First-principles data

GW (G₀W₀@PBE) gives KMgBiH6 (space group P3m1) a theoretical minimum direct band gap of 4.580 eV.

GLLB-SC gives a two-dimensional (2D) nanosheet of BiSb5Te9 a theoretical minimum direct band gap of 1.442 eV.

r2SCAN meta-GGA gives CdHgZnTe3 (space group Imm2) (-1.5% biaxial strain in the (001) plane) a theoretical minimum direct band gap of 0.633 eV.

PBE0+D3(BJ) predicts that YAlGa6N8 (space group C2/m) has a theoretical minimum direct band gap of 2.299 eV.

GW (G₀W₀@PBE) gives CaMg2Bi2 (space group P-3m1) (-1.5% strain applied along the [0001] axis) a theoretical minimum direct band gap of 0.984 eV.

PBE0 gives 2H-tungsten diselenide (uniaxial strain ∥ [11-20]: +3%, transverse dimensions constant) a theoretical minimum direct band gap of 2.514 eV. In the lab, WSe2 (P63/mmc) shows a smallest direct gap of 1.69 eV (as the energy of the A exciton, extrapolated to 0 K, by reflectance contrast spectroscopy, on a flake 20 nm thick).

HSE06@PBE gives ordered ZnS0.75Se0.25 (space group Pm) a theoretical minimum direct band gap of 2.984 eV.

PBE0@PBE gives GaAlO3 (space group Cm) ((001) plane strained biaxially by +1.5%, remaining dimensions unchanged) a theoretical minimum direct band gap of 5.581 eV. As measured, GaAlO3 (alloy, R-3c) has a band gap of 6.45 eV (film, XPS energy-loss onset).

PW91 predicts that AlNbO4 (space group P-4m2) has a theoretical minimum direct band gap of 2.286 eV.

r²SCAN0 gives orthorhombic perovskite BTO (-1.5% strain applied along the [010] axis) a theoretical minimum direct band gap of 4.841 eV. When unstrained BaTiO3 (P4mm) is measured, the smallest direct gap is 3.05 eV (298 K, optical absorption).

GW (G₀W₀@PBEsol) predicts that ordered GeS0.5Se0.25Te0.25 (space group Pm) (remark: doubtful: the step to a band edge, which was taken from another method's bands, may not hold here) has a theoretical minimum direct band gap of 0.447 eV.

HSE06 hybrid DFT predicts that CuC5N3H4S (space group P21) has a theoretical minimum direct band gap of 2.545 eV.